Simulation summary

Experiment gives unstrained LiF (Fm-3m) a volume of 8.17 Å³/atom (diffraction). We ran PET-OMat-S (machine-learned potential) on LiF (Fm-3m) (biaxially strained by +0.5% in the (111) plane) and found that its volume is 8.4 A^3/atom.
Measurements on unstrained TiGa3 (I4/mmm) find a volume of 15.67 Å³/atom (diffraction). When D022-TiGa3 (I4/mmm) (+0.5% biaxial strain in the (001) plane) is calculated with rev-vdW-DF2, the volume is 15.7 A^3/atom.
We ran vdW-DF-cx on GeSiC2 (P-4m2) and found that its volume is 11.3 A^3/atom.
In experiments on unstrained NbN (P-6m2), the volume is 10.44 Å³/atom (diffraction). We ran GGA-PBEsol on WC-type NbN (+2% [11-20] uniaxial strain) and found that its volume is 10.8 A^3/atom.
When Na2IBr (P4/mmm) is calculated with PET-OMAD-S (machine-learned potential), the volume is 29.7 A^3/atom.
Experiment gives unstrained ZnS (F-43m) a volume of 19.84 Å³/atom (diffraction). When zinc-blende ZnS (biaxially strained by +0.8% in the (001) plane) is calculated with PET-OMat-S (machine-learned potential), the volume is 20.3 A^3/atom.
When Ag2BC2 (I4/mmm) is calculated with LDA, the volume is 11.8 A^3/atom.
We ran GGA-PBEsol on Sr3Ga3Si2GeH3 (R3) and found that its volume is 18.3 A^3/atom.
When Mg3ZnO4 (I4/mmm) (biaxially strained by +3.6% in the (001) plane) is calculated with PET-OMAD-S+D3(BJ) (machine-learned potential), the volume is 9.7 A^3/atom.
When BaS (Fm-3m) at ambient pressure is measured, the volume is 32.58 Å³/atom (diffraction). We ran GGA-PBEsol on rock-salt BaS (Fm-3m) (at 4 GPa) and found that its volume is 29.6 A^3/atom.
Experiment gives unstrained CdTe (F-43m) a volume of 34.01 Å³/atom (diffraction). When zinc-blende CdTe (biaxially strained by +1.5% in the (111) plane) is calculated with r2SCAN+D3(BJ), the volume is 35.3 A^3/atom.
When MgHg2Te3 (I-4m2) is calculated with GGA-PBEsol, the volume is 34.2 A^3/atom.
In experiments on unstrained Cu (Fm-3m), the volume is 11.81 Å³/atom (diffraction). When fcc Cu (biaxially strained by -1.5% in the (001) plane) is calculated with GFN1-xTB (tight binding), the volume is 13.9 A^3/atom.
We ran PET-OMAD-S (machine-learned potential) on LaIn3 (Pm-3m) (+3% [110] uniaxial strain) and found that its volume is 26.3 A^3/atom.
We ran GGA-PBE on Si2GeSn (Fmm2) (-1% uniaxial strain along [010]) and found that its volume is 26.2 A^3/atom.
In the lab, Nb3Rh (Pm-3n) shows a volume of 16.73 Å³/atom (diffraction). We ran SevenNet-l3i5 (machine-learned potential) on A15 Nb3Rh and found that its volume is 17.5 A^3/atom.
Experimentally, unstrained NbGa3 (I4/mmm) has a volume of 15.69 Å³/atom (diffraction). When TiAl3-type NbGa3 (biaxially strained by +0.75% in the (001) plane) is calculated with PET-OMat-S (machine-learned potential), the volume is 16.3 A^3/atom.
We ran GGA-PBEsol on Ru2Al3 (I4/mmm) and found that its volume is 13.5 A^3/atom.
As measured, Be (P63/mmc) at ambient pressure has a volume of 8.11 Å³/atom (diffraction). We ran GGA-PBE on Be (P63/mmc) (at 6 GPa) and found that its volume is 7.6 A^3/atom.
We ran PET-OMAD-S (machine-learned potential) on PbAs2O6 (P-31m) and found that its volume is 13.0 A^3/atom.
Experimentally, Mo (Im-3m) has a volume of 15.57 Å³/atom (diffraction). When Mo (Im-3m) is calculated with r²SCAN, the volume is 15.6 A^3/atom.
We ran r²SCAN on WGeSi (Fdd2) and found that its volume is 14.2 A^3/atom.
We ran r²SCAN on rock-salt HfC (Fm-3m) (biaxially strained by +1% in the (001) plane) and found that its volume is 12.7 A^3/atom.
When Pt2Al3 (P-3m1) is calculated with LAK, the volume is 16.1 A^3/atom.